crystal, symmetry, system, experiment, theory, remark, result
bcc Fe, Im-3m, -, saturation moment per atom = 2.22 μB (magnetization), GGA-PBEsol, -, net magnetization 2.12 μ_B/atom
Be2RuPt, P4/mmm, at 2 gigapascals, -, SevenNet-0 (machine-learned potential), -, average volume per atom 11.1 Å³/atom
VMo3C2, Pc, -, -, PET-OMAD-S (machine-learned potential), without LO-TO splitting, highest Γ-point phonon frequency 724 cm^-1
2H-GaAs, -, "+1.5% biaxial strain in (0001), no Poisson relaxation", "GaAs (P63mc): highest zone-centre phonon = 267 cm⁻¹ (nanostructure, Raman scattering at room temperature)", Tersoff (force field), without LO-TO splitting, highest Γ-point phonon frequency 337 cm^-1
SrBaTi2O6, P4/mmm, (001) in-plane biaxial strain of -2%, -, rigid-ion Morse (force field), -, average volume per atom 12.2 Å³/atom
pyrargyrite (Ag3SbS3), R3c, at 0.5 GPa, -, PW91, -, hole effective mass (harmonic mean over directions) 0.526 m₀
YMn6Sn6, P6/mmm, -1.2% uniaxial deformation along [0001], -, PW91, -, computed band gap 0.00 eV
ZrSi5C3Ge3, P3m1, -, -, GGA-PBE, doubtful, electronic density of states near the Fermi level (within about 0.4 eV) 0.357 states/eV per atom
In4As3Sb, Amm2, -, -, GGA-PBEsol, doubtful, Debye temperature from elastic constants 221.3 K
PdNiGeSi, Pmm2, at 3 gigapascals, -, optB86b-vdW, -, electronic density of states near the Fermi level (within about 0.2 eV) 0.302 states/eV per atom; Fermi-surface average of vF 6.234 10⁵ m/s
Ni2VP2O9, I4cm, -, -, PBE+U, -, enthalpy of formation -2.29 eV atom⁻¹
Pb2SeTe, Imma, -, -, GGA-PBE, -, enthalpy of formation -0.48 eV atom⁻¹
Ti3SeS5, -, "sheet, lattice parameters set to Hf3SeS5 values", -, GGA-PBE, doubtful, electron affinity (EA) 5.59 eV
Al2GeSiO7, Cm, -, -, PBEsol0, -, computed Eg^dir 5.992 eV
BaPbZr2O6, I4mm, lattice parameters set to BaPbTi2O6 values, -, GGA-PBEsol, -, computed Eg^dir 3.651 eV
InGaBi2, R3m, +1.6% biaxial strain in the (0001) plane, -, GGA-PBE, -, computed band gap 0.00 eV
TaWMo2Si8, Cmm2, at 1.5 gigapascals, -, GGA-PBEsol, -, lattice parameter along the a axis 4.538 Å; lattice constant b 7.891 Å; length of lattice vector c 9.065 Å; D_calc 7.995 g/cm3; mean NN distance 2.605 Å; minimum distance from Si to its nearest neighbors 2.588 Å
HfZrSi3Ge, Cm, lattice parameters set to HfTiSi3Ge values, -, r²SCAN, -, electronic density of states near the Fermi level (within about 0.4 eV) 0.242 states/eV per atom
YPt3B, R-3m, -, -, GGA-PBEsol, without LO-TO splitting, highest Γ-point phonon frequency 496 cm^-1
α-Ag3VO4, -, "-2.25% biaxial strain in (001), no Poisson relaxation", "unstrained Ag3VO4 (C2/c): static permittivity = 13 (polycrystal, 92% dense, 298 K, AC impedance spectroscopy)", r²SCAN, -, ε(0) 10.5
rh-In2O3, -, -, volume = 12.61 Å³/atom (diffraction), PW91, -, average volume per atom 13.1 Å³/atom
ZrSnS4, P2/m, -, -, DFT-LDA, -, enthalpy of formation -1.03 eV atom⁻¹
AuAlS2, P6_3/mmc, -, -, GGA-PBE, -, compression modulus 78 GPa
MoVS3Se, P3m1, (0001) in-plane biaxial strain of -3.6%, -, DFT-LDA, -, electronic density of states near the Fermi level (within about 0.2 eV) 0.514 states/eV per atom; largest local magnetic moment (spin contribution) 0.000 μ_B